{"formula": "MnCo2Ge", "sg": "Fm-3m", "case": "Fe substituting for Co, 1 in 16", "xc": "r2SCAN meta-GGA", "density of states N(E) averaged over approximately E_F ± 0.4 eV [states/eV per atom]": 0.405, "spin polarization ratio near the Fermi energy [%]": 60.98, "total spin magnetic moment of the cell [μB]": 39.18, "largest on-site spin moment [μB]": 3.258}
{"formula": "Sr₂Rh₃CuGa₄", "sg": "P4̄m2", "xc": "vdW-DF3-opt1", "density of states N(E) averaged over approximately E_F ± 0.4 eV [states/eV per atom]": 0.521}
{"formula": "Ca₂RuPt₃Si₄", "sg": "P4̄m2", "case": "neutral Ru on the Pt site (5-fold site), periodic cell with 30 atoms", "xc": "optB88-vdW", "density of states N(E) averaged over approximately E_F ± 0.4 eV [states/eV per atom]": 0.434}
{"formula": "Hf2Ni9Sn", "sg": "P4/mmm", "case": "neutral Ni-on-Sn antisite, 48-atom cell", "xc": "DFT (PBEsol)", "density of states N(E) averaged over approximately E_F ± 0.4 eV [states/eV per atom]": 0.719, "spin polarization ratio near the Fermi energy [%]": -8.28, "total spin magnetic moment of the cell [μB]": 1.314, "largest on-site spin moment [μB]": 0.619}
{"formula": "Ta2WMoS8", "sg": "P-6m2", "xc": "rev-vdW-DF2", "density of states N(E) averaged over approximately E_F ± 0.4 eV [states/eV per atom]": 0.343, "Hill-averaged shear modulus G_H [GPa]": 34.19, "VRH Young's modulus [GPa]": 85.57, "elastic stiffness c11 [GPa]": 210.2, "elastic stiffness c12 [GPa]": 62.43, "elastic stiffness c13 [GPa]": 8.12}
{"formula": "YPd₆Ga₄", "sg": "P6̄m2", "case": "Hg-for-Ga substitution (9-fold site), 1 of 12 replaced", "xc": "r2SCAN meta-GGA", "density of states N(E) averaged over approximately E_F ± 0.4 eV [states/eV per atom]": 0.386}
{"formula": "Cu4Al7NiO16", "sg": "P2/m", "case": "far pair", "xc": "r2SCAN+rVV10", "remark": "doubtful", "density of states N(E) averaged over approximately E_F ± 0.4 eV [states/eV per atom]": 0.295, "spin polarization ratio near the Fermi energy [%]": -93.76, "total spin magnetic moment of the cell [μB]": 6, "largest on-site spin moment [μB]": 0.661}
{"formula": "manganese aluminum boride", "sg": "P4/mbm", "observed": "Mn2AlB2 (Cmmm): ordered moment = 0.71 μB (for Mn, 1.6 K, neutron powder diffraction)", "xc": "HSE06 hybrid DFT", "density of states N(E) averaged over approximately E_F ± 0.4 eV [states/eV per atom]": 0.153, "spin polarization ratio near the Fermi energy [%]": 6.85, "largest on-site spin moment [μB]": 0.685}
{"formula": "SrMgRh4", "sg": "F-43m", "xc": "HSE06 hybrid DFT", "remark": "doubtful: the average over energy may be far from the value at the Fermi level itself, and can even change the other way", "density of states N(E) averaged over approximately E_F ± 0.4 eV [states/eV per atom]": 0.626}
{"formula": "Ba₃YNb₂O₉", "sg": "P3̄m1", "xc": "OFR2", "density of states N(E) averaged over approximately E_F ± 0.4 eV [states/eV per atom]": 0.225}
{"formula": "HfZrGa₂", "sg": "C2", "case": "neutral interstitial O atom, periodic cell with 32 atoms", "xc": "MS0", "density of states N(E) averaged over approximately E_F ± 0.4 eV [states/eV per atom]": 0.495}
{"formula": "IrPtNi₄Al₆", "sg": "P1", "xc": "HSE06 hybrid DFT", "density of states N(E) averaged over approximately E_F ± 0.4 eV [states/eV per atom]": 0.258}